{"formula": "hcp Sn", "sg": "P63/mmc", "xc": "PET-MAD-S 1.6 (machine-learned potential)", "volume [Å³ per atom]": 27, "experiment": "Sn (I41/amd): volume = 27.06 Å³/atom (298 K, diffraction)"}
{"formula": "monoclinic Sn₅Ge₃O₈", "sg": "Cm, no. 8", "xc": "r2SCAN+rVV10", "volume [Å³ per atom]": 16}
{"formula": "orthorhombic GaIn₃PAs₃", "sg": "Pmm2, no. 25", "case": "ε_biax = -1% in the (001) plane", "xc": "DFT (PBEsol)", "volume [Å³ per atom]": 26}
{"formula": "MgTaNbO6", "sg": "P42nm", "xc": "PET-OMat-S (machine-learned potential)", "volume [Å³ per atom]": 12}